We ran r²SCAN on RbBaBi in P-62m and found that its compression modulus is 18 GPa.
We ran r²SCAN+rVV10 on Mg2InSbTe2 in Pmn21 and found that its compression modulus is 40 GPa.
We ran r²SCAN on SrWSiN4 in P63 and found that its compression modulus is 86 GPa.
We ran r²SCAN on Mg4BeSi10O25 in P2/c and found that its compression modulus is 65 GPa.
We ran r²SCAN on Y2AlTeSeBr3Cl2 in C2/c and found that its compression modulus is 10 GPa.
We ran r²SCAN on half-Heusler FeZrTe and found that its compression modulus is 147 GPa.
We ran r²SCAN on rhombohedral perovskite KNbO3 and found that its compression modulus is 124 GPa. In experiments on KNbO3 (Amm2), the bulk modulus is 142 GPa (high-pressure X-ray diffraction).
When ZrNiGe in P-62m is calculated with r²SCAN, the compression modulus is 160 GPa.
We ran r²SCAN+U on Cs2SrVO4 in P21/m and found that its compression modulus is 41 GPa.
When La4Ge3 in I-43d is calculated with r²SCAN, the compression modulus is 52 GPa.
We ran r²SCAN on NiCuAl3 in Cmcm and found that its compression modulus is 131 GPa.
We ran r²SCAN+rVV10 on ThBiSb in Pnma and found that its compression modulus is 75 GPa.